Calculated properties

r²SCAN predicts that tetragonal BeS (space group #136) (+4.5% isotropic strain within the (001) plane) (remark: without LO-TO splitting) has a maximum zone-center phonon frequency (no LO-TO splitting) of 594 cm^-1.

PBEsol gives rhombohedral Mg3Hg2Te5 (space group #160) (remark: without LO-TO splitting) a maximum zone-center phonon frequency (no LO-TO splitting) of 267 cm^-1.

PET-OMAD-S (machine-learned potential) predicts that monoclinic CdZn4Se4Te (space group #8) (remark: without LO-TO splitting) has a maximum zone-center phonon frequency (no LO-TO splitting) of 219 cm^-1.

r²SCAN gives tetragonal MgCu4P2 (space group #136) (remark: without LO-TO splitting) a maximum zone-center phonon frequency (no LO-TO splitting) of 368 cm^-1.

PBEsol gives hexagonal SrPdAg4 (space group #187) (-1% isotropic strain within the (10-10) plane) (remark: without LO-TO splitting) a maximum zone-center phonon frequency (no LO-TO splitting) of 219 cm^-1.

r²SCAN predicts that rhombohedral La6MoO12 (space group #148) (pressure: 8 GPa) (remark: without LO-TO splitting) has a maximum zone-center phonon frequency (no LO-TO splitting) of 759 cm^-1.

PBEsol gives Sc2Ru4BCSi2 (space group Amm2) (on the lattice of Sc2Co4BCSi2) (remark: without LO-TO splitting) a maximum zone-center phonon frequency (no LO-TO splitting) of 800 cm^-1.

LDA predicts that cubic Sc2AgSn (space group #225) (remark: without LO-TO splitting) has a maximum zone-center phonon frequency (no LO-TO splitting) of 220 cm^-1.

LDA gives In2At3 (space group I41/amd) (remark: without LO-TO splitting) a maximum zone-center phonon frequency (no LO-TO splitting) of 120 cm^-1.

r²SCAN predicts that D019 Fe3Sn (-1.2% isotropic strain within the (0001) plane) (remark: without LO-TO splitting) has a maximum zone-center phonon frequency (no LO-TO splitting) of 270 cm^-1.

HSE06 predicts that trigonal BaCo2F6 (space group #162) (uniaxial strain ∥ [11-20]: +0.8%) (remark: without LO-TO splitting) has a maximum zone-center phonon frequency (no LO-TO splitting) of 440 cm^-1.

HSE06 gives cubic ScZrGe4 (space group #216) (remark: without LO-TO splitting) a maximum zone-center phonon frequency (no LO-TO splitting) of 226 cm^-1.

r²SCAN predicts that tetragonal LaSF (space group #129) (remark: without LO-TO splitting) has a maximum zone-center phonon frequency (no LO-TO splitting) of 340 cm^-1.

PBEsol gives In4N3As (space group P3m1) (-1.2% uniaxial strain along [0001]) (remark: doubtful: the k-mesh, or the interpolation on it, may be too coarse; without LO-TO splitting) a maximum zone-center phonon frequency (no LO-TO splitting) of 535 cm^-1.

HISS gives tetragonal MgYSn2 (space group #139) (remark: without LO-TO splitting) a maximum zone-center phonon frequency (no LO-TO splitting) of 229 cm^-1.

PBEsol predicts that orthorhombic Ag2PdS2 (space group #36) (same cell size and shape as Na2PdS2) (remark: without LO-TO splitting) has a maximum zone-center phonon frequency (no LO-TO splitting) of 319 cm^-1.

r²SCAN gives tetragonal Hf4RhIn (space group #123) (+1.2% isotropic strain within the (001) plane) (remark: without LO-TO splitting) a maximum zone-center phonon frequency (no LO-TO splitting) of 172 cm^-1.

r²SCAN gives trigonal MgCdZnO3 (space group #164) (uniaxial strain ∥ [0001]: -1%) (remark: without LO-TO splitting) a maximum zone-center phonon frequency (no LO-TO splitting) of 615 cm^-1.

r²SCAN gives trigonal Sr3Ti2SnO9 (space group #164) (uniaxial strain ∥ [11-20]: -2.4%) (remark: without LO-TO splitting) a maximum zone-center phonon frequency (no LO-TO splitting) of 853 cm^-1.

r2SCAN+rVV10 gives rhombohedral Mo2SSeTe2 (space group #160) (+2.4% biaxial strain parallel to (0001), zero out-of-plane strain) (remark: without LO-TO splitting) a maximum zone-center phonon frequency (no LO-TO splitting) of 398 cm^-1.

r²SCAN predicts that trigonal Pt2Fe7 (space group #162) (remark: doubtful: the cells may be in different spin or electronic states, so their differences needn't come from the stated change; without LO-TO splitting) has a maximum zone-center phonon frequency (no LO-TO splitting) of 300 cm^-1.

PBEsol predicts that orthorhombic Li2O (space group #62) (uniaxial strain ∥ [010]: +0.5%) (remark: without LO-TO splitting) has a maximum zone-center phonon frequency (no LO-TO splitting) of 666 cm^-1. Experimentally, unstrained Li2O (antifluorite, Fm-3m) has a highest zone-centre phonon of 520 cm⁻¹ (powder, Raman spectroscopy).

HSE06 gives tetragonal La3Zn2Ga (space group #123) (remark: without LO-TO splitting) a maximum zone-center phonon frequency (no LO-TO splitting) of 119 cm^-1.

vdW-DF2 predicts that MgZrNi2 (space group Fm-3m) (+2.25% shear strain between [001] and [110]) (remark: without LO-TO splitting) has a maximum zone-center phonon frequency (no LO-TO splitting) of 293 cm^-1.

PBEsol predicts that tetragonal FeIr2Cd3 (space group #123) (remark: not the ground state; without LO-TO splitting) has a maximum zone-center phonon frequency (no LO-TO splitting) of 220 cm^-1.

BEEF-vdW gives 1T-MoTe2 (same cell size and shape as VTe2) (remark: doubtful: it relaxed to a cell whose proportions differ from the given one's by over 8%; without LO-TO splitting) a maximum zone-center phonon frequency (no LO-TO splitting) of 235 cm^-1. In the lab, unstrained MoTe2 (P63/mmc) shows a highest zone-centre phonon of 290 cm⁻¹ (micro-Raman).

PBEsol gives triclinic Sc4La3BiO12 (space group #1) (-2% isotropic strain within the (001) plane) (remark: without LO-TO splitting) a maximum zone-center phonon frequency (no LO-TO splitting) of 703 cm^-1.

PBEsol predicts that BaZnSbH (space group P3m1) (remark: without LO-TO splitting) has a maximum zone-center phonon frequency (no LO-TO splitting) of 1196 cm^-1.

MACE-MPA-0 (machine-learned potential) gives orthorhombic SnGe5Si2 (space group #38) (remark: without LO-TO splitting) a maximum zone-center phonon frequency (no LO-TO splitting) of 329 cm^-1.

rVV10 gives rhombohedral BiTlSe3 (space group #160) (remark: without LO-TO splitting) a maximum zone-center phonon frequency (no LO-TO splitting) of 155 cm^-1.

r²SCAN gives monoclinic Li2BaCdSb2 (space group #12) (remark: without LO-TO splitting) a maximum zone-center phonon frequency (no LO-TO splitting) of 326 cm^-1.

rVV10 gives rhombohedral BiSbSe3 (space group #160) (pressure: 3 GPa) (remark: without LO-TO splitting) a maximum zone-center phonon frequency (no LO-TO splitting) of 191 cm^-1.